First-principles data

| Formula | Space group | Case | Method | Result | experiment |
|---|---|---|---|---|---|
| C6N4 | P21/c | +0.8% biaxial strain in the (010) plane | HSE06+D3(BJ) | computed smallest direct gap 3.049 eV | - |
| beta-SrGeP2O8 | - | ε_biax = +2.4% in the (001) plane | hybrid DFT (HSE06) | computed smallest direct gap 6.292 eV; median energy of the optical transitions 14.24 eV | - |
| ilmenite-type MgGeO3 | - | -0.5% axial strain in the [0001] direction | hybrid DFT (HSE06) | computed smallest direct gap 6.144 eV; hole mass (harmonic mean over directions) 1.774 m_e; energy relative to the unstrained cell 0.272 meV/atom; uniaxial stress, positive in tension -1.452 GPa | unstrained MgGeO3 (Pbca): optical gap 5.68 eV (polycrystal, 295 K, diffuse reflectance) |
| orthorhombic Ga2Ca2O5 | Ima2, No. 46 | ε_biax = +1% in the (001) plane | evGW0@r2SCAN | computed smallest direct gap 4.281 eV | - |